1. ordered Zn0.25Hg0.75Se [P-43m, no. 215]: PET-OMAD-S (machine-learned potential) volume per atom 27.0 Å³/atom
2. antifluorite beryllium carbide: DFT-PBE volume per atom 6.8 Å³/atom; vs expt.: volume = 6.77 Å³/atom (diffraction)
3. hexagonal close-packed titanium: GFN1-xTB (tight binding) volume per atom 18.3 Å³/atom; vs expt.: volume = 17.66 Å³/atom (diffraction)
4. AuAlGa [F-43m, no. 216]: DFT-PBE volume per atom 19.0 Å³/atom
5. B2AsBi [P-4m2]: DFT-PBEsol volume per atom 16.6 Å³/atom
6. iridium: MEAM (force field) volume per atom 14.2 Å³/atom; vs expt.: volume = 14.15 Å³/atom (diffraction)
7. zinc blende beryllium selenide, -0.75% isotropic strain within the (001) plane: GFN1-xTB (tight binding) volume per atom 16.8 Å³/atom
8. rock salt hafnium monocarbide [Fm-3m, no. 225]: DFT-PBE volume per atom 12.6 Å³/atom
9. GaCu [P3m1, no. 156]: PET-OMAD-S (machine-learned potential) volume per atom 13.9 Å³/atom
10. rock salt barium selenide [Fm-3m, no. 225], at 2 GPa: DFT-PBEsol volume per atom 33.8 Å³/atom; vs expt.: BaSe (Fm-3m) at ambient pressure: volume = 35.94 Å³/atom (diffraction)
11. rock-salt BaTe [Fm-3m], -1% biaxial strain in the (001) plane: DFT-PBEsol volume per atom 41.2 Å³/atom; vs expt.: unstrained BaTe (Fm-3m): volume = 42.62 Å³/atom (diffraction)
12. B2 MgSc [Pm-3m]: optB88-vdW volume per atom 23.2 Å³/atom